DFT results

Task: estimate the DFT (PBEsol) result for HfZrSi2O8 [P-42m].
Answer: calculated smallest direct gap 2.274 eV

Q: What does HSE06 hybrid DFT give for trigonal IKO6Pt [P312, #149]?
A: The calculated smallest direct gap is 3.722 eV.

Q: What does HSE06@PBE give for zincblende magnesium telluride (-0.5% (110) biaxial strain)?
A: The calculated smallest direct gap is 3.237 eV.
As measured, unstrained MgTe (F-43m) has a band gap of 3.5 eV (quoted in the Experimental column of Table 1).

Q: What does r²SCANh give for cubic strontium nitride fluoride [Fd-3m, #227]?
A: The calculated smallest direct gap is 2.378 eV.

Q: What does r2SCAN meta-GGA give for rhombohedral ordered AlP0.4As0.4Sb0.2 [R3m, #160]?
A: The calculated smallest direct gap is 1.181 eV.

Q: What does B3PW91 give for trigonal Al4As3Ga2Sb3 [P3m1, #156]?
A: The calculated smallest direct gap is 0.961 eV.

Task: estimate the HSE06 hybrid DFT result for MgCu2SnS4 [P-42m].
Answer: calculated smallest direct gap 1.411 eV and hole mass (harmonic mean over directions) 0.512 m_e
Experiment gives MgCu2SnS4 (I-42m) a band gap of 1.6 eV.

Task: estimate the DD-r²SCANH result for monoclinic Ga2OS5Si2 [Cm, #8].
Answer: calculated smallest direct gap 2.470 eV